Simulation summary

Task: estimate the r2SCAN result for tetragonal MgMnSe₂ (space group P4/mmm, no. 123) (1 + 1 superlattice) (remark: not the ground state).
Answer: maximum local spin moment 4.629 μB

Task: estimate the HSE06 result for tetragonal Ce₂CuAgO₂S₂ (space group P4̄m2, no. 115) (1 + 1 superlattice).
Answer: maximum local spin moment 0.954 μB

Task: estimate the N12-SX result for tetragonal Ag₂AlFeS₄ (space group I4̄, no. 82).
Answer: maximum local spin moment 3.662 μB

Q: What does HSE06 give for orthorhombic WMnO₄ (space group Cmcm, no. 63) (remark: not the ground state)?
A: The maximum local spin moment is 4.581 μB.
In the lab, WMnO4 (wolframite, monoclinic P2/c) shows an ordered moment of 4.5 μB (for Mn, 9 K, neutron diffraction).

Q: What does LDA+U give for MgMnMo2O8 (space group P-1) (2 + 2 superlattice) (remark: not the ground state)?
A: The maximum local spin moment is 4.440 μB.

Task: estimate the BEEF-vdW result for trigonal NaCuMnSe₂ (space group P3m1, no. 156).
Answer: maximum local spin moment 4.250 μB

Task: estimate the r2SCAN result for xenotime-type DyAsO₄.
Answer: maximum local spin moment 4.920 μB

Task: estimate the PBEsol result for trigonal Sr₂VO₃ (space group P3̄m1, no. 164) (remark: not the ground state).
Answer: maximum local spin moment 2.236 μB

Task: estimate the r2SCAN result for wolframite-type MnMoO₄.
Answer: maximum local spin moment 4.391 μB

Task: estimate the LAK result for a nanosheet of CrSCl (two layers, turned 180°, Cl over Cr).
Answer: maximum local spin moment 3.093 μB

Q: What does HSE06 give for tetragonal PrSCl (space group P4/nmm, no. 129)?
A: The maximum local spin moment is 1.905 μB.

Q: What does r2SCAN give for Y3TiO (space group Pm-3m) (remark: doubtful)?
A: The maximum local spin moment is 1.653 μB.

Task: estimate the HSE06 result for monoclinic RbGdSeS (space group P2/m, no. 10).
Answer: maximum local spin moment 7.021 μB